Benchmark for NaAlSi (P4/nmm)

### Band gap
| source | value | notes |
|---|---|---|
| DFT (PBE) | 0.00 eV | calculated |
| revPBE+D3(BJ) | 0.00 eV | calculated |
| hybrid DFT (HSE06) | 0.00 eV | calculated |
| PBE+D3(BJ) | 0.00 eV | calculated |
| DFT (r2SCAN) | 0.00 eV | calculated |
| RPBE+D3 | 0.00 eV | calculated |
| RPBE | 0.00 eV | calculated |
| MS2 | 0.00 eV | calculated |
| DFT (LDA) | 0.00 eV | calculated |
| LDA+SOC | 0.00 eV | calculated |
| WC | 0.00 eV | calculated |
| vdW-DF-cx | 0.00 eV | calculated |
| DFT (PBEsol) | 0.00 eV | calculated |
| PBEsol+D3(BJ) | 0.00 eV | calculated |
| experiment | 0 eV | a metal, no gap |

### Volume
| source | value | notes |
|---|---|---|
| vdW-DF-cx | 20.93 Å³/atom | calculated |
| PBE+D3(BJ) | 19.96 Å³/atom | calculated |
| WC | 20.69 Å³/atom | calculated |
| r2SCAN+rVV10 | 20.42 Å³/atom | calculated |
| DFT (LDA) | 19.83 Å³/atom | calculated |
| PET-OMat-S (machine-learned potential) | 21 Å³/atom | calculated |
| MACE-MPA-0 (machine-learned potential) | 20.4 Å³/atom | calculated |
| DFT (PBE) | 20.99 Å³/atom | calculated |
| DFT (r2SCAN) | 20.61 Å³/atom | calculated |
| SevenNet-0 (machine-learned potential) | 21.25 Å³/atom | calculated |
| r2SCANh | 20.6 Å³/atom | calculated |
| PET-MAD-S 1.6 (machine-learned potential) | 20.61 Å³/atom | calculated |
| DFT (PBEsol) | 20.51 Å³/atom | calculated |
| PBEsol+D3(BJ) | 19.57 Å³/atom | calculated |
| experiment | 21.03 Å³/atom | diffraction |

### Superconducting temperature
| source | value | notes |
|---|---|---|
| DFT (r2SCAN) | 0 K | calculated |
| experiment | 6.9 K | single crystal, magnetization |
| experiment | 6.8 K | from the heat capacity, on a single crystal |
| experiment | 7 K | anti-PbFCl type |